DFT results

Q: What does DFT (PBEsol) give for BaYCo₂O₅ in P4/mmm, no. 123 (AFM, alternating (001) planes)?
A: The volume is 12 Å³ per atom.
Measurements on BaYCo2O5 (P4/mmm) find a volume of 12.61 Å³/atom (diffraction).

Task: estimate the DD-PBE0 result for Na₃AlF₆ (sodium aluminum hexafluoride) in I4/mmm, no. 139.
Answer: calculated band gap 11.9 eV

Task: estimate the rVV10 result for VW3Se5Te3 in P3m1.
Answer: energy of formation -0.2 eV per atom

Task: estimate the EAM (force field) result for Pt2NiAgAl8 in P2/m.
Answer: volume 15 Å³ per atom

Task: estimate the DFT (PBEsol) result for Zn3CuS4 in P-43m (+1% uniaxial strain along [111]).
Answer: density of states within about 0.2 eV of the Fermi level 0.570 states/eV per atom, energy relative to the unstrained cell 0.535 meV/atom and uniaxial stress, positive in tension 0.962 GPa

Task: estimate the r2SCAN meta-GGA result for MgZn₅S₄Te₂ in R3, no. 146.
Answer: volume 23 Å³ per atom

Task: estimate the HSE06 hybrid DFT result for SrCa₃Au₄ in P3m1, no. 156 (remark: without LO-TO splitting).
Answer: top optical phonon 212 cm⁻¹

Q: What does r2SCAN0 give for LiNbO3-type lithium metatantalate (+2% strain along the [11̄00] axis, no transverse cell relaxation)?
A: The calculated smallest direct gap is 6.323 eV.
Measurements on unstrained LiTaO3 (R3c) find a smallest direct gap of 4.9 eV (298 K).